Calculated properties

According to HSE06+D3, germanium tetrabromide in No. 121 has a computed VBM–CBM gap of 4.43 eV. According to r²SCAN+rVV10, Ba2InP2 in Cmc21 (+1.5% biaxial strain in the (001) plane) has a computed VBM–CBM gap of 0.00 eV. Experimentally, unstrained TeO2 (P41212) has a band gap of 3.58 eV (powder, 295 K, diffuse reflectance). At the r2SCAN level, α-TeO2 in P41212 (+3% biaxial strain in the (001) plane, other dimensions held) shows a computed VBM–CBM gap of 3.28 eV. At the BLYP level, Cu₃Ta₂ in No. 139 shows a computed VBM–CBM gap of 0.00 eV. According to PBEsol+DMFT, Pt₃Ni in No. 129 (with the lattice vectors of IrPt₃) has a computed VBM–CBM gap of 0.00 eV. At the MN15 level, NaC in Immm shows a computed VBM–CBM gap of 5.86 eV. According to DD-RSH-CAM, PtHfO₄ in No. 65 has a computed VBM–CBM gap of 2.94 eV. At the PBEsol level, RbDySe₂ in No. 166 shows a computed VBM–CBM gap of 0.00 eV. According to GW (G0W0 from r²SCAN), C₂H₃AuClN in No. 11 (under 1.5 GPa pressure) has a computed VBM–CBM gap of 5.14 eV. At the HSE06 level, SrCaS2O8 in R-3 shows a computed VBM–CBM gap of 8.13 eV. At the HSE06 level, PbSn2HgTe4 in Imma (Imma order with 62% unlike pairs) shows a computed VBM–CBM gap of 0.00 eV. At the HSE06 level, ZnCuPt₂ in No. 47 shows a computed VBM–CBM gap of 0.00 eV.